DFT results

* Ca2HfVN4 in P2/m: DFT-LDA density of states within about 0.2 eV of the Fermi level 0.400 states/eV per atom
* TaPd2 in I4/mmm: HSE density of states within about 0.2 eV of the Fermi level 0.320 states/eV per atom, mean Fermi velocity 5.957 10⁵ m/s
* ZnPt2Rh in Cmmm: HSE density of states within about 0.2 eV of the Fermi level 0.578 states/eV per atom, mean Fermi velocity 6.327 10⁵ m/s, shear modulus (Hill average) 105.5 GPa, Young's modulus (Hill average) 275.9 GPa, Poisson's ratio (Hill average) 0.307, longitudinal speed of sound in a polycrystal 4.830 km/s
* ZrAuZn4 in P6/mmm: vdW-DF-C09 density of states within about 0.2 eV of the Fermi level 0.391 states/eV per atom
* ZrGeSb in P4/nmm, +2% axial strain in the [001] direction: HSE density of states within about 0.2 eV of the Fermi level 0.287 states/eV per atom, energy relative to the unstrained cell 4.907 meV/atom, uniaxial stress, positive in tension 3.860 GPa
* Al3Ir4Hf in P4/mmm: GGA-PBEsol density of states within about 0.2 eV of the Fermi level 0.238 states/eV per atom, shear modulus (Hill average) 109.0 GPa, Young's modulus (Hill average) 284.0 GPa, elastic constant C11 365.9 GPa, elastic constant C12 164.4 GPa, elastic constant C13 192.7 GPa
* AgCu4Au in F-43m, at the lattice parameters of AuCu4In: r²SCAN density of states within about 0.2 eV of the Fermi level 0.313 states/eV per atom
* Ga4CuPt in P4/mmm: SOGGA density of states within about 0.2 eV of the Fermi level 0.312 states/eV per atom
* Zn2ZrY in Amm2: GGA-PBEsol density of states within about 0.2 eV of the Fermi level 1.198 states/eV per atom, mean Fermi velocity 2.232 10⁵ m/s, Drude plasma energy (mean over directions) 3.347 eV, resistivity times mean free path, ρλ (mean over directions) 12.33 10⁻¹⁶ Ω m²
* RhV8 in I4/mmm, +1.2% axial strain in the [001] direction: GGA-PBEsol density of states within about 0.2 eV of the Fermi level 1.096 states/eV per atom, energy relative to the unstrained cell 1.053 meV/atom, uniaxial stress, positive in tension 2.587 GPa
* PdLaSi in I4_1md, +2.25% axial strain in the [110] direction: r2SCAN+SOC density of states within about 0.2 eV of the Fermi level 0.588 states/eV per atom, energy relative to the unstrained cell 2.944 meV/atom, uniaxial stress, positive in tension 1.903 GPa
* ZrSc3 in P4/mmm: GGA-PBEsol density of states within about 0.2 eV of the Fermi level 1.502 states/eV per atom, mean Fermi velocity 2.306 10⁵ m/s, shear modulus (Hill average) 30.85 GPa, Young's modulus (Hill average) 79.62 GPa, elastic constant C11 115.9 GPa, elastic constant C12 22.40 GPa
* Nb2HfSi2C5 in R3m: MN15-L (remark: doubtful: the average over energy may be far from the value at the Fermi level itself, and can even change the other way) density of states within about 0.2 eV of the Fermi level 0.353 states/eV per atom
* AlB3N3Sb in Cm: GGA-PBEsol density of states within about 0.2 eV of the Fermi level 0.107 states/eV per atom
* Ni2PdHfGe2 in P4mm, (001) biaxial strain, ε = +1%: vdW-DF2 density of states within about 0.2 eV of the Fermi level 0.965 states/eV per atom
* AlCuNiTa in F-43m: GGA-PBEsol density of states within about 0.2 eV of the Fermi level 0.473 states/eV per atom, mean Fermi velocity 4.457 10⁵ m/s, shear modulus (Hill average) 58.81 GPa, Young's modulus (Hill average) 160.2 GPa, elastic constant C11 232.9 GPa, elastic constant C12 174.3 GPa
* Zr2TaSiC4 in P3m1, -1.5% biaxial strain in the (11-20) plane: SCAN density of states within about 0.2 eV of the Fermi level 0.382 states/eV per atom
* CrB-type NbB in Cmcm, +4.5% biaxial strain in the (010) plane, other dimensions held: HSE density of states within about 0.2 eV of the Fermi level 0.208 states/eV per atom, mean Fermi velocity 5.770 10⁵ m/s, energy relative to the unstrained cell 92.26 meV/atom, mean in-plane stress, positive in tension 26.30 GPa
* LiFe5 in P4/mmm: r²SCAN density of states within about 0.2 eV of the Fermi level 0.586 states/eV per atom, spin polarisation near the Fermi level -53.87 %, largest spin moment on one atom 2.922 μB
* W3Nb2Zr in P4/mmm, at the lattice parameters of MoNb2W3: TPSS density of states within about 0.2 eV of the Fermi level 0.924 states/eV per atom
* CoFeNbSi in F-43m: GGA-PBEsol density of states within about 0.2 eV of the Fermi level 0.325 states/eV per atom, mean Fermi velocity 2.574 10⁵ m/s, spin polarisation near the Fermi level 86.04 %, largest spin moment on one atom 1.113 μB
* RhIr2 in Immm: r2SCAN+SOC density of states within about 0.2 eV of the Fermi level 0.943 states/eV per atom, mean Fermi velocity 5.271 10⁵ m/s
* body-centered cubic Nb, +2% biaxial (001) strain at constant perpendicular cell length: r²SCAN density of states within about 0.2 eV of the Fermi level 1.544 states/eV per atom, mean Fermi velocity 5.477 10⁵ m/s, Drude plasma energy (mean over directions) 8.884 eV, Drude plasma energy (in the basal plane) 8.826 eV, Drude plasma energy (along c) 8.998 eV, resistivity times mean free path, ρλ (mean over directions) 4.114 10⁻¹⁶ Ω m²; vs observed: unstrained Nb (Im-3m): plasma energy = 7.91 eV (from infrared Drude fit, optical), plasma energy = 7.21 eV (from infrared Drude fit, optical), product of resistivity and mean free path = 3.72 10⁻¹⁶ Ω m² (the material constant of Mayadas et al.)
* In2AgSb in Cm: GGA-PBEsol density of states within about 0.2 eV of the Fermi level 0.440 states/eV per atom, Drude plasma energy (mean over directions) 7.750 eV, resistivity times mean free path, ρλ (mean over directions) 9.784 10⁻¹⁶ Ω m²
* Ti2GeN in P6_3/mmc: GGA-PBEsol density of states within about 0.2 eV of the Fermi level 0.513 states/eV per atom, shear modulus (Hill average) 97.22 GPa, Young's modulus (Hill average) 247.4 GPa, elastic constant C11 273.6 GPa, elastic constant C12 123.6 GPa, elastic constant C13 130.9 GPa
* Ru3V in Pmm2: OFR2 density of states within about 0.2 eV of the Fermi level 1.007 states/eV per atom, mean Fermi velocity 3.280 10⁵ m/s
* Cd2CaGeSi in I4mm, at the lattice parameters of CaAg2GeSi: OFR2 density of states within about 0.2 eV of the Fermi level 0.372 states/eV per atom
* InMoZr2 in P4/mmm: r²SCAN density of states within about 0.2 eV of the Fermi level 0.549 states/eV per atom, mean Fermi velocity 4.150 10⁵ m/s, Drude plasma energy (mean over directions) 3.890 eV, Drude plasma energy (in the basal plane) 4.157 eV, Drude plasma energy (along c) 3.292 eV, resistivity times mean free path, ρλ (mean over directions) 16.03 10⁻¹⁶ Ω m²
* W3Zr2N5 in P-6m2: HSE density of states within about 0.2 eV of the Fermi level 0.175 states/eV per atom
* full-Heusler FeCo2Si: rSCAN density of states within about 0.2 eV of the Fermi level 0.211 states/eV per atom, mean Fermi velocity 7.760 10⁵ m/s, spin polarisation near the Fermi level 35.91 %, largest spin moment on one atom 3.095 μB; vs observed: ordered moment = 2.6 μB (L2_1 full Heusler, for Fe, 300 K, XMCD at L2)
* Y3GeTe2 in P-3m1: rMS-RPBEl density of states within about 0.2 eV of the Fermi level 0.333 states/eV per atom
* ZrTe in Pnma, at the lattice parameters of TiTe: DFT-LDA density of states within about 0.2 eV of the Fermi level 0.498 states/eV per atom